Q: What does PET-OMat-S+D3(BJ) (machine-learned potential) give for HfSn₂Se₆ (C2/m)?
A: The cell volume per atom is 25 A^3/atom.

Task: estimate the r²SCAN result for SnGeO4 (Pc).
Answer: cell volume per atom 17 A^3/atom

Q: What does PBE give for CuPt-ordered GaP₀.₅As₀.₅?
A: The cell volume per atom is 23 A^3/atom.

Task: estimate the PBE result for B2 CoAl (Pm-3m).
Answer: cell volume per atom 12 A^3/atom

Q: What does EAM (force field) give for Co₂Al (P-3m1)?
A: The cell volume per atom is 12 A^3/atom.

Task: estimate the PET-OMat-S (machine-learned potential) result for Sr₃GaN₃ (P6₃/m).
Answer: cell volume per atom 20 A^3/atom
As measured, Sr3GaN3 (P63/m) has a volume of 19.25 Å³/atom (235 K, diffraction).

Task: estimate the SevenNet-0 (machine-learned potential) result for wurtzite BN.
Answer: cell volume per atom 6 A^3/atom
Measurements on BN (F-43m) find a volume of 5.91 Å³/atom (diffraction).

Task: estimate the PBE result for LuPtSn (P-62m).
Answer: cell volume per atom 21 A^3/atom

Q: What does PBE give for Ag₂Ni₃Sn₂ (C2/m)?
A: The cell volume per atom is 18 A^3/atom.

Q: What does PBE give for CdZnSn₂O₆ (R3)?
A: The cell volume per atom is 13 A^3/atom.

Q: What does PBEsol give for HgZn₂Se₃ (Imm2)?
A: The cell volume per atom is 24 A^3/atom.

Task: estimate the PBE result for Sc₂GaN₃ (P-3m1).
Answer: cell volume per atom 11 A^3/atom

Task: estimate the PBEsol result for Zr₂TaC₃ (Immm).
Answer: cell volume per atom 12 A^3/atom

Q: What does LDA give for BiSbAsPO₈ (Pm)?
A: The cell volume per atom is 14 A^3/atom.

Q: What does PBE give for MoMn (Cmmm)?
A: The cell volume per atom is 14 A^3/atom.

Task: estimate the PBE result for ordered PbS₀.₇₅Te₀.₂₅ (C2/m).
Answer: cell volume per atom 29 A^3/atom

Q: What does PBEsol give for Tl₂Ga₂SeTe₂S (Pm)?
A: The cell volume per atom is 27 A^3/atom.

Task: estimate the PET-MAD-S 1.6+D3(BJ) (machine-learned potential) result for Mg2CdO3 (C2/m).
Answer: cell volume per atom 10 A^3/atom

Task: estimate the PBEsol result for rutile-type PdF2 (P42/mnm).
Answer: cell volume per atom 13 A^3/atom
Experiment gives PdF2 (P42/mnm) a volume of 13.87 Å³/atom (diffraction).

Task: estimate the SevenNet-l3i5 (machine-learned potential) result for HfTiRuCu (P4mm).
Answer: cell volume per atom 16 A^3/atom

Task: estimate the PBE result for Sc₃Hf₂ZrFeTe₂ (Amm2).
Answer: cell volume per atom 21 A^3/atom

Q: What does PBE give for ordered In₀.₅Al₁.₅O₃ (R3)?
A: The cell volume per atom is 10 A^3/atom.

Q: What does PBEsol give for La₂ScInO₆ (P2₁/c)?
A: The cell volume per atom is 13 A^3/atom.

Task: estimate the PET-OMat-S (machine-learned potential) result for lacunar spinel GaNb₄Se₈.
Answer: cell volume per atom 23 A^3/atom
In the lab, it shows a volume of 21.76 Å³/atom (diffraction).

Task: estimate the PBEsol result for Nb2ZrTiO8 (I4/mmm).
Answer: cell volume per atom 10 A^3/atom

Task: estimate the PBE+D3 result for GeSn3O8 (P2/m).
Answer: cell volume per atom 12 A^3/atom

Q: What does PET-OMAD-S (machine-learned potential) give for ordered Ga₀.₆Al₀.₄Sb (Cm)?
A: The cell volume per atom is 29 A^3/atom.

Q: What does PBEsol give for CoAl₅ (P2/m)?
A: The cell volume per atom is 14 A^3/atom.

Task: estimate the rigid-ion Morse (force field) result for ScAlO3 (C2/m).
Answer: cell volume per atom 10 A^3/atom
As measured, ScAlO3 (Pnma) has a volume of 9.30 Å³/atom (293 K, diffraction).

Task: estimate the PBEsol+D3 result for BaSrCd₄P₄ (C2/m).
Answer: cell volume per atom 23 A^3/atom

Task: estimate the LDA result for Fe₃Ni₃Au₂ (P2/m).
Answer: cell volume per atom 12 A^3/atom

Task: estimate the MACE-MPA-0 (machine-learned potential) result for SnSiO4 (P2).
Answer: cell volume per atom 16 A^3/atom